Calculated properties

## lithium iron chromium oxide (Li₃FeCr₂O₆) in C2/m
r²SCAN results
largest local moment: 3.88 μ_B
saturation magnetization: 0.00 T
energy gain of the FM state over the most stable alternative spin configuration: -74 meV per magnetic atom

## BaCa(O₂)₂ in C2/m
HSE06 results
calculated direct gap E_g^dir: 4.98 eV

## barium tin oxide (BaSnO₂) in C2/c, (001) surface
r²SCAN results
ionisation energy: 3.00 eV

## niobium carbide (Nb₂C) in Fd-3m, (210) surface
r²SCAN results
surface formation energy: 2.77 J/m^2

## ZrSnO4 in P2/c
r2SCAN+rVV10 results
vertical energy gap from the conduction band edge to the next band up: 0.75 eV
minimum VB1–VB2 splitting over states near the VBM: 0.00 eV
minimum eigenvalue of the hole effective-mass tensor: 2.23 m_0
effective hole mass m_h* along the direction of largest mass: 3.76 m_0
magnitude of the exchange splitting of the valence band edge: 0.00 eV
energy separation to the next band at the valence band maximum: 0.22 eV

## SrTeO₄ in Pbcn
a fit to the RPA's screening (on r2SCAN's bands) results
range-separation parameter μ: 1.37 Å⁻¹

## Ac-Pt-In compound AcPt₂In in Pnma
r²SCAN results
elastic shear modulus: 25 GPa
Young's modulus (Y): 69 GPa

## La2ThO4Te in P4/mmm
r²SCAN results
K_0: 98 GPa

## T′-La₂PdO₄, without spin polarization
r²SCAN results
volume: 14.8 Å^3/atom
observed: La2PdO4 (I4/mmm): volume = 14.82 Å³/atom (diffraction)

## nickel cobalt oxide (NiCoO₃) in P-1
r2SCAN+U results
net magnetization: 0.00 Bohr magnetons per atom

## potassium copper selenide (KCu₄Se₃) in P4/mmm
r²SCAN results
volume: 19.4 Å^3/atom

## CsAsSe2 in P21/c, (010) surface
r2SCAN+rVV10 results
ionisation energy: 4.20 eV